Computed values

| Formula | Symmetry | Case | expt. | Theory | Result |
|---|---|---|---|---|---|
| cubic GaMn3 | #225 | +4.5% uniaxial strain along [110], other dimensions held | unstrained GaMn3 (I4/mmm): ordered moment = 2 μB (powder, for Mn, neutron diffraction) | PBEsol | density of states within about 0.2 eV of the Fermi energy 0.957 states/eV per atom; ⟨v_F⟩ 1.565 10⁵ m/s; largest local magnetic moment (spin contribution) 2.716 μ_B; energy difference ΔE with respect to the unstrained lattice 19.07 meV/atom; applied uniaxial stress (σ > 0 for tension) 11.74 GPa |
| MoS4Ta | #187 | +2.4% biaxial strain in the (0001) plane | - | PBE+D3(BJ) | density of states within about 0.2 eV of the Fermi energy 0.404 states/eV per atom; energy difference ΔE with respect to the unstrained lattice 15.76 meV/atom; direction-averaged in-plane stress σ_ip (positive for tension) 5.880 GPa |
| MoReS4 | #187 | at 4 GPa | - | r2SCAN+rVV10 | density of states within about 0.2 eV of the Fermi energy 0.468 states/eV per atom |
| ReTe4W | #187 | at 4 GPa | - | rev-vdW-DF2 | density of states within about 0.2 eV of the Fermi energy 0.647 states/eV per atom |
| C4HfNb2Ti | #12 | -1.5% biaxial strain in the (100) plane | - | r2SCAN+rVV10 | density of states within about 0.2 eV of the Fermi energy 0.309 states/eV per atom |
| Hf2Se4SnTe2 | #156 | - | - | LDA | density of states within about 0.2 eV of the Fermi energy 0.137 states/eV per atom |
| MoReTe4 | #187 | at 2 GPa | - | rev-vdW-DF2 | density of states within about 0.2 eV of the Fermi energy 0.668 states/eV per atom |
| MnP-type platinum monogermanide | - | +3.6% shear strain between [001] and [100] | - | optB88-vdW | density of states within about 0.2 eV of the Fermi energy 0.260 states/eV per atom |